rhombohedral TlSrSCl in #160
functional: r2SCAN
remark: without LO-TO splitting
ω_max(Γ): 227 1/cm

orthorhombic PSF3 in #31
functional: HSE06+D3
remark: without LO-TO splitting
ω_max(Γ): 960 1/cm

La2AsO2 in I4/mmm, on the lattice of Y2AsO2
functional: r2SCAN
remark: without LO-TO splitting
ω_max(Γ): 535 1/cm

tetragonal ZnO in #87
functional: r²SCAN+D3(BJ)
remark: without LO-TO splitting
ω_max(Γ): 664 1/cm
experiment: ZnO (P63mc): highest zone-centre phonon = 551.7 cm⁻¹ (single crystal, 10 K, inelastic neutron scattering)

orthorhombic InAlPAs in #25, -0.75% uniaxial deformation along [001]
functional: HSE06
remark: without LO-TO splitting
ω_max(Γ): 416 1/cm

rhombohedral ZnInF6 in #148, sheared by +3.6% between the [0001] and [1-100] axes
functional: PBEsol
remark: without LO-TO splitting
ω_max(Γ): 537 1/cm

monoclinic ScGaN2 in #10
functional: r2SCAN
remark: without LO-TO splitting
ω_max(Γ): 714 1/cm

monoclinic PdGeSe4 in #10
functional: HSE06+D3(BJ)
remark: without LO-TO splitting
ω_max(Γ): 280 1/cm

rhombohedral KCO3 in #167
functional: SevenNet-l3i5 (machine-learned potential)
remark: without LO-TO splitting
ω_max(Γ): 1387 1/cm

rhombohedral Mg2Pb3S3Se2 in #166
functional: r2SCAN
remark: without LO-TO splitting
ω_max(Γ): 303 1/cm

monoclinic Cu2ZrS3 in #12
functional: PBEsol
remark: without LO-TO splitting
ω_max(Γ): 358 1/cm

orthorhombic Ta3NbW2Ag2 in #25
functional: PET-OMat-S (machine-learned potential)
remark: without LO-TO splitting
ω_max(Γ): 216 1/cm